Simulation summary

Compound & Space group & System & Functional & Remark & Calculated band gap [eV] & experiment \\
\hline
tetragonal Hf$_{2}$TaWN$_{2}$ & P4mm, no. 99 & - & revPBE & - & 0.00 & - \\
cubic ordered PbSe$_{0.75}$S$_{0.25}$ & Pm-3m, no. 221 & - & DFT (LDA) & doubtful: the gap is so narrow that the bands may be crossed or inverted & 0.02 & - \\
hexagonal WVC$_{2}$ & P-6m2, no. 187 & - & WC & - & 0.00 & - \\
tetragonal KLiTe & P4/nmm, no. 129 & - & HSEsol & - & 3.26 & - \\
cubic trivanadium silicide & - & at a pressure of 12 GPa & DFT-PBEsol & - & 0.00 & V3Si (Pm-3n) at ambient pressure: band gap 0 eV (a metal, no gap) \\
rhombohedral NaNCO & R3m, no. 160 & at a pressure of 2.5 GPa & HSE06@PBE & - & 6.04 & - \\
fluorite calcium fluoride & - & - & DFT (r2SCAN) & - & 7.95 & band gap 12.0 eV (approximate value) \\
w-BN & P63mc & - & PBE0 & - & 7.33 & BN (hexagonal (h-BN), P63/mmc): band gap 5.8 eV (reflection) \\
B3 beryllium sulfide & - & at a pressure of 3 GPa & DFT (LDA) & - & 3.76 & BeS (F-43m) at ambient pressure: band gap 5.5 eV \\
NaCl-type strontium oxide & - & -1% equibiaxial strain in (111) & GW (G0W0@PBE) & - & 4.88 & unstrained SrO (Fm-3m): band gap 5.7 eV \\
antifluorite sodium oxide & - & -1% [001] uniaxial strain & DFT-PBEsol & - & 1.97 & - \\
zincblende zinc selenide & F-43m, no. 216 & -2.4% [001] uniaxial strain & PW91 & - & 1.27 & unstrained ZnSe (cubic, F-43m): band gap 2.8 eV \\
LiGaSi & F-43m & - & hybrid DFT (HSE06) & - & 0.54 & - \\
tetragonal Na$_{2}$HgO$_{2}$ & I4/mmm, no. 139 & - & DFT (r2SCAN) & - & 2.05 & - \\
trigonal ordered In$_{0.5}$Al$_{0.5}$Sb & P3m1, no. 156 & - & DFT-PBE & - & 0.23 & - \\
zinc-blende BeSe & F-43m & - & DFT (LDA) & - & 2.40 & band gap 4.3 eV (adamantine, 300 K) \\